crystal & space group & case & functional & remark & result & measured \\
\hline
iridium boride IrB & No. 71 & - & HISS & - & computed energy band gap 0.00 eV & - \\
intermetallic AgSn$_{4}$ & No. 139 & - & PET-OMat-S (machine-learned potential) & - & compression modulus 48 GPa & - \\
tetragonal TiBaO$_{3}$ & - & - & PET-OMat-S (machine-learned potential) & - & atomic volume 13.5 Å^3/atom & volume = 12.86 Å³/atom (diffraction) \\
intermetallic Sc$_{3}$Ru$_{2}$Al & No. 123 & - & PET-OMAD-S (machine-learned potential) & - & formation energy from the elements -0.58 eV atom⁻¹ & - \\
cobalt silicide Co$_{2}$Si$_{3}$ & No. 164 & - & HSEsol & - & atomic volume 11.2 Å^3/atom & - \\
Al$_{8}$P$_{7}$As & No. 160 & - & PET-OMAD-S (machine-learned potential) & - & elastic modulus C$_{44}$ 36.93 GPa; ν$_{VRH}$ 0.279; calculated Vickers hardness (empirical relation) 6.320 GPa; aggregate compressional wave velocity V$_{P}$ 7.335 km s⁻¹; polycrystalline shear wave velocity 4.060 km s⁻¹; θ$_{D}$ from the mean sound velocity 490.1 K & - \\
t-ZrO$_{2}$ & - & - & vdW-DF & - & computed smallest valence-to-conduction band gap at the same k-point 4.122 eV & ZrO2 (tetragonal, P42/nmc): smallest direct gap = 5.87 eV (film, nanostructure, 5 nm layers in Al2O3 nanolaminate, Al2O3 absorption subtracted, optical transmission and reflection) \\
intermetallic HfTi$_{3}$Zn$_{2}$ & No. 99 & - & r2SCAN+SOC & - & average DOS within approximately ±0.2 eV of the Fermi level 0.831 states/eV per atom & - \\
Al3Ga2PAs4 & Imm2 & at 0.5 GPa & hybrid DFT (HSE06) & without LO-TO splitting & highest Γ-point phonon frequency 431 cm^-1 & - \\
AgNiTe2 & R-3m & - & DFT (PBEsol) & - & compression modulus 83 GPa & - \\
Tl3ClBr2 & Immm & - & DFT (r2SCAN) & - & a-axis lattice constant 4.668 Å; unit-cell parameter b 6.610 Å; c-axis lattice parameter 13.99 Å; ρ$_{calc}$ 6.220 g/cm^3; mean nearest-neighbour distance 3.264 Å & - \\
gamma''-Ni$_{3}$Nb & - & uniaxially strained by +2% along [001], zero transverse strain & PET-OMat-S (machine-learned potential) & - & wavenumber of the lowest-lying optical phonon at the Brillouin zone centre (negative if imaginary) 159.4 cm^-1 & - \\
YTeI & P4/nmm & - & vdW-DF2 & - & wavenumber of the lowest-lying optical phonon at the Brillouin zone centre (negative if imaginary) -50.91 cm^-1 & - \\
intermetallic TaMo$_{2}$ & No. 123 & - & PET-OMat-S (machine-learned potential) & - & elastic modulus C$_{44}$ 68.02 GPa; ν$_{VRH}$ 0.339; aggregate compressional wave velocity V$_{P}$ 5.249 km s⁻¹; polycrystalline shear wave velocity 2.593 km s⁻¹; θ$_{D}$ from the mean sound velocity 340.5 K & - \\
Ga$_{3}$Sr$_{3}$Ge$_{2}$SbO$_{14}$ & No. 150 & (0001)-plane biaxial strain: -1.5% & GW (G₀W₀@r2SCAN) & - & computed energy band gap 5.70 eV & - \\
calcium tin oxide CaSn$_{3}$O$_{4}$ & No. 190 & - & hybrid DFT (HSE06) & - & ρ$_{calc}$ 5.527 g/cm^3; mean nearest-neighbour distance 2.147 Å; a-axis lattice constant 7.350 Å; c-axis lattice parameter 5.910 Å; average nearest-neighbor distance at the 8-coordinate Ca site 2.764 Å & - \\
intermetallic BaScIn$_{2}$ & No. 123 & - & OFR2 & doubtful: it includes the strain energy of another functional's geometry & formation energy from the elements -0.47 eV atom⁻¹ & - \\
intermetallic BaPtAu$_{4}$ & No. 65 & pressurized to 1 GPa & hybrid DFT (HSE06) & without LO-TO splitting & highest Γ-point phonon frequency 172 cm^-1 & - \\
zirconium nickel germanide Zr$_{4}$NiGe & No. 97 & - & DFT (PBEsol) & - & formation energy from the elements -0.54 eV atom⁻¹ & - \\
intermetallic Au$_{5}$Pd & No. 123 & - & SOGGA & - & atomic volume 16.3 Å^3/atom & - \\
MoPt4 & I4/m & -0.5% biaxial strain in the (001) plane & DFT (r2SCAN) & - & ε$_{⊥}$ (normal to the (001) plane) 0.552 % & - \\
intermetallic MgNi$_{2}$Al & No. 123 & uniaxial [110] strain of +1.5% & DFT-LDA & - & average DOS within approximately ±0.2 eV of the Fermi level 0.525 states/eV per atom; mean Fermi speed 5.026 10⁵ m/s; energy relative to the unstrained structure 0.725 meV/atom; uniaxial stress σ (positive in tension) 1.881 GPa & - \\
intermetallic RuCu$_{2}$Ag & No. 216 & - & hybrid DFT (HSE06) & - & wavenumber of the lowest-lying optical phonon at the Brillouin zone centre (negative if imaginary) 137.2 cm^-1 & - \\
nickel aluminum silicide Ni$_{2}$AlSi$_{2}$ & No. 164 & - & DFT (PBEsol) & - & wavenumber of the lowest-lying optical phonon at the Brillouin zone centre (negative if imaginary) 100.2 cm^-1 & - \\